## cubic ZrIn3N4 (#221)
MACE-MPA-0 (machine-learned potential) results
polycrystalline longitudinal elastic wave velocity vl: 5.687 km/s
transverse sound velocity vt of the polycrystalline aggregate: 2.994 km/s
Debye temperature derived from elastic moduli: 422.4 K

## Li2InBi (Fm-3m), at 2 GPa
PBEsol results
polycrystalline longitudinal elastic wave velocity vl: 3.288 km/s
transverse sound velocity vt of the polycrystalline aggregate: 1.812 km/s
Debye temperature derived from elastic moduli: 220.6 K

## cubic GeSe
rev-vdW-DF2 results
polycrystalline longitudinal elastic wave velocity vl: 4.607 km/s
transverse sound velocity vt of the polycrystalline aggregate: 2.825 km/s
Debye temperature derived from elastic moduli: 325.8 K

## cubic ZrN (#225), on the lattice of TiN
CHGNet 0.3.0 (machine-learned potential) results
polycrystalline longitudinal elastic wave velocity vl: 10.49 km/s
transverse sound velocity vt of the polycrystalline aggregate: 3.569 km/s
Debye temperature derived from elastic moduli: 569.1 K
observed: unstrained ZrN (B1, Fm-3m): Debye temperature = 515 K (calorimetric, computed per mole of metal atoms, not per mole of all atoms, low-temperature specific heat)

## rock-salt KI
SevenNet-0 (machine-learned potential) results
polycrystalline longitudinal elastic wave velocity vl: 2.278 km/s
transverse sound velocity vt of the polycrystalline aggregate: 1.016 km/s
Debye temperature derived from elastic moduli: 94.76 K
observed: longitudinal speed of sound = 2.62 km/s (at 298 K), transverse speed of sound = 1.387 km/s (rock salt, single crystal, 298 K, Hill average of single-crystal constants, ultrasonic pulse), Debye temperature = 132 K (cubic)

## monoclinic SnSi5Ge6 (#6)
GFN1-xTB (tight binding) results
polycrystalline longitudinal elastic wave velocity vl: 5.475 km/s
transverse sound velocity vt of the polycrystalline aggregate: 2.959 km/s
Debye temperature derived from elastic moduli: 341.9 K

## HfZr (R-3m)
PBEsol results
polycrystalline longitudinal elastic wave velocity vl: 3.866 km/s
transverse sound velocity vt of the polycrystalline aggregate: 1.921 km/s
Debye temperature derived from elastic moduli: 229.7 K

## cubic TiLi2Al (#225)
MACE-MPA-0 (machine-learned potential) results
polycrystalline longitudinal elastic wave velocity vl: 6.978 km/s
transverse sound velocity vt of the polycrystalline aggregate: 4.551 km/s
Debye temperature derived from elastic moduli: 607.3 K

## cubic Mg2Re2O7 (#227)
PET-OMat-S (machine-learned potential) results
polycrystalline longitudinal elastic wave velocity vl: 5.988 km/s
transverse sound velocity vt of the polycrystalline aggregate: 3.204 km/s
Debye temperature derived from elastic moduli: 468.0 K

## CsCl-type CdLa
PET-OMat-S (machine-learned potential) results
polycrystalline longitudinal elastic wave velocity vl: 2.839 km/s
transverse sound velocity vt of the polycrystalline aggregate: 1.207 km/s
Debye temperature derived from elastic moduli: 130.0 K

## cubic SrNbO3
PBEsol results
polycrystalline longitudinal elastic wave velocity vl: 7.210 km/s
transverse sound velocity vt of the polycrystalline aggregate: 3.828 km/s
Debye temperature derived from elastic moduli: 542.0 K

## cubic V4Ni4GaSi3 (#215)
MACE-MPA-0 (machine-learned potential) results
polycrystalline longitudinal elastic wave velocity vl: 6.222 km/s
transverse sound velocity vt of the polycrystalline aggregate: 3.139 km/s
Debye temperature derived from elastic moduli: 437.0 K

## cubic Ba2PbSnO6 (#225)
PBE results
remark: doubtful
polycrystalline longitudinal elastic wave velocity vl: 5.336 km/s
transverse sound velocity vt of the polycrystalline aggregate: 3.137 km/s
Debye temperature derived from elastic moduli: 414.3 K

## L12 NbZn3
MACE-MPA-0 (machine-learned potential) results
polycrystalline longitudinal elastic wave velocity vl: 6.047 km/s
transverse sound velocity vt of the polycrystalline aggregate: 3.359 km/s
Debye temperature derived from elastic moduli: 448.2 K

## B20 NiSi (#198)
MACE-MPA-0 (machine-learned potential) results
polycrystalline longitudinal elastic wave velocity vl: 6.545 km/s
transverse sound velocity vt of the polycrystalline aggregate: 3.187 km/s
Debye temperature derived from elastic moduli: 476.5 K
observed: NiSi (Pnma): Debye temperature = 497 K (single crystal, calorimetric, T^3 term of the low-temperature specific heat)

## cubic Nb2CoAl (#216)
MACE-MPA-0 (machine-learned potential) results
polycrystalline longitudinal elastic wave velocity vl: 4.875 km/s
transverse sound velocity vt of the polycrystalline aggregate: 1.272 km/s
Debye temperature derived from elastic moduli: 173.7 K

## B1-MoN
PET-OMat-S (machine-learned potential) results
remark: doubtful: the cell is unstable against strain in DFT
polycrystalline longitudinal elastic wave velocity vl: 6.561 km/s
transverse sound velocity vt of the polycrystalline aggregate: 2.657 km/s
Debye temperature derived from elastic moduli: 412.8 K

## cubic RbTaF3 (#221), on the lattice of RbVF3
MACE-MPA-0 (machine-learned potential) results
polycrystalline longitudinal elastic wave velocity vl: 3.564 km/s
transverse sound velocity vt of the polycrystalline aggregate: 2.123 km/s
Debye temperature derived from elastic moduli: 280.2 K

## cubic Zn2C (#225)
PET-MAD-S 1.6 (machine-learned potential) results
polycrystalline longitudinal elastic wave velocity vl: 5.945 km/s
transverse sound velocity vt of the polycrystalline aggregate: 3.218 km/s
Debye temperature derived from elastic moduli: 477.0 K

## Pd2Si (I4/mmm)
MACE-MPA-0 (machine-learned potential) results
remark: doubtful
polycrystalline longitudinal elastic wave velocity vl: 4.812 km/s
transverse sound velocity vt of the polycrystalline aggregate: 2.289 km/s
Debye temperature derived from elastic moduli: 306.2 K
observed: Pd2Si (P-62m): Debye temperature = 337 K (calorimetric, low-temperature specific heat)

## cubic YPtSn (#216)
PET-OMat-S (machine-learned potential) results
polycrystalline longitudinal elastic wave velocity vl: 3.383 km/s
transverse sound velocity vt of the polycrystalline aggregate: 1.286 km/s
Debye temperature derived from elastic moduli: 149.4 K

## cubic Fe3Ni (#221), on the lattice of Fe3Pd
EAM (force field) results
polycrystalline longitudinal elastic wave velocity vl: 3.969 km/s
transverse sound velocity vt of the polycrystalline aggregate: 1.969 km/s
Debye temperature derived from elastic moduli: 282.2 K

## B2 IrAl (#221)
SevenNet-0 (machine-learned potential) results
polycrystalline longitudinal elastic wave velocity vl: 4.573 km/s
transverse sound velocity vt of the polycrystalline aggregate: 1.506 km/s
Debye temperature derived from elastic moduli: 213.0 K

## cubic SrEu3O4 (#221)
PET-OMat-S (machine-learned potential) results
polycrystalline longitudinal elastic wave velocity vl: 4.912 km/s
transverse sound velocity vt of the polycrystalline aggregate: 2.914 km/s
Debye temperature derived from elastic moduli: 375.8 K